Simulation summary

When SnTi3Y4O14 (R-3m, No. 166) is calculated with HSE06 hybrid DFT, the calculated bandgap is 4.8 eV.

We ran r2SCAN0 on LuMoO4 (P-1) and found that its calculated bandgap is 2.9 eV.

When Al3Sc2 (Fdd2, No. 43) is calculated with r2SCAN meta-GGA, the calculated bandgap is 0.0 eV.

We ran DD-RSH-CAM with spin-orbit coupling on MgPbLi2O4 (Pmn2_1, No. 31) and found that its calculated bandgap is 4.6 eV.

When Sn4TiO10 (P-42_1m, No. 113) is calculated with TASK, the calculated bandgap is 3.0 eV.

We ran DD-r2SCANH with spin-orbit coupling on InYO3 (P6_3cm, No. 185) and found that its calculated bandgap is 4.5 eV. Experiment gives InYO3 (P63cm) a band gap of 3.8 eV (powder, diffuse reflectance edge).

When CsSbS2 (P2_1/c, No. 14) is calculated with HSE06+D3, the calculated bandgap is 2.7 eV.

When ZnCuAgSiTe4 (I-4, No. 82) is calculated with HSE06 hybrid DFT, the calculated bandgap is 1.0 eV.

When Ga2BaAs2 (P2_1/c, No. 14) is calculated with HSE06 hybrid DFT, the calculated bandgap is 1.8 eV.

When NbCuO3 (C2/m, No. 12) is calculated with HSEsol, the calculated bandgap is 2.4 eV. Measurements on it find a band gap of 2.0 eV (approximate value).

We ran DD-r2SCANH with spin-orbit coupling on YAgTe2 (P-421m) and found that its calculated bandgap is 1.6 eV.

When SnTe (Pnma, No. 62) is calculated with HSE06+D3, the calculated bandgap is 0.2 eV. In experiments on SnTe (rock-salt, Fm-3m), the band gap is 0.3 eV (0 K, direct).

We ran vdW-DF-cx on Ir2Rh7 (P-3m1, No. 164) and found that its calculated bandgap is 0.0 eV.

We ran HSE06 hybrid DFT on SnMgCu2Te4 (I-42m, No. 121) and found that its calculated bandgap is 0.9 eV.

When MgPb2O3 (Pnma, No. 62) is calculated with HSE06 hybrid DFT, the calculated bandgap is 2.7 eV.

We ran HSE06 hybrid DFT on Li3PaO4 (I4/mmm) and found that its calculated bandgap is 5.1 eV.

We ran r2SCAN+rVV10 on NbI2Cl2 (Immm) and found that its calculated bandgap is 1.2 eV.

When Mg3ZnO4 (Pm-3m) is calculated with DD-r2SCANH with spin-orbit coupling, the calculated bandgap is 5.9 eV.

We ran r2SCAN meta-GGA on Al2Ag5Mg (I4/mmm, No. 139) and found that its calculated bandgap is 0.0 eV.

We ran HSE06 hybrid DFT on BeZnO2 (I-42d, No. 122) and found that its calculated bandgap is 4.7 eV.

We ran r2SCAN meta-GGA on Y2N (R-3m, No. 166) and found that its calculated bandgap is 0.0 eV.

When SrTe3O8 (C2/c) is calculated with HSE06 hybrid DFT, the calculated bandgap is 4.0 eV.

When ReAlGe (I4mm) is calculated with HSE06 hybrid DFT, the calculated bandgap is 0.6 eV.

When BiAl2As (P-4m2, No. 115) is calculated with G0W0 with spin-orbit coupling, the calculated bandgap is 0.6 eV.

We ran HSE06 hybrid DFT on Al4Ti8C3O (P6_3/mmc, No. 194) and found that its calculated bandgap is 0.0 eV.

When BeZnGe2N4 (Pc, No. 7) is calculated with DD-r2SCANH with spin-orbit coupling, the calculated bandgap is 4.6 eV.

We ran r2SCAN meta-GGA on AlMgSr (Imma, No. 74) and found that its calculated bandgap is 0.0 eV.

When MgZr2 (R-3m) is calculated with optB86b-vdW, the calculated bandgap is 0.0 eV.

We ran an optimally tuned hybrid with spin-orbit coupling on scheelite ZrGeO4 and found that its calculated bandgap is 6.4 eV.

When SmGd3Al4O12 (Pm) is calculated with HSE06 hybrid DFT (remark: 4f levels left out), the calculated bandgap is 6.6 eV.

When SnHgCuAgTe4 (I-4, No. 82) is calculated with r2SCAN meta-GGA (remark: without spin-orbit coupling), the calculated bandgap is 0.0 eV.

We ran DD-RSH-CAM with spin-orbit coupling on MgHgZn2Se4 (I-4) and found that its calculated bandgap is 2.3 eV.